{"formula": "scandium aluminum nitride ScAlN2", "sg": "#123", "xc": "SevenNet-0 (machine-learned potential)", "volume per atom [Å³ per atom]": 10}
{"formula": "YBiGa2O6", "sg": "R3", "xc": "PBE", "volume per atom [Å³ per atom]": 12}
{"formula": "rock-salt NaF", "sg": "Fm-3m", "experiment": "volume 12.49 Å³/atom (341 K, diffraction)", "xc": "PBE", "volume per atom [Å³ per atom]": 13}
{"formula": "copper indium tungsten oxide CuInW2O8", "sg": "#15", "experiment": "volume 11.68 Å³/atom (diffraction)", "xc": "PBEsol", "volume per atom [Å³ per atom]": 11}
{"formula": "LaYO2I2", "sg": "#74", "xc": "r2SCAN+D3(BJ)", "volume per atom [Å³ per atom]": 25}
{"formula": "calcium tantalum oxide CaTa2O6", "sg": "#136", "experiment": "CaTa2O6 (Pnma): volume 12.41 Å³/atom (diffraction)", "xc": "PET-OMAD-S+D3(BJ) (machine-learned potential)", "volume per atom [Å³ per atom]": 12}
{"formula": "GeSi2", "sg": "#44", "xc": "PET-OMAD-S (machine-learned potential)", "volume per atom [Å³ per atom]": 21}
{"formula": "indium antimonide InSb", "experiment": "volume 34.12 Å³/atom (diffraction)", "xc": "r2SCAN", "volume per atom [Å³ per atom]": 35}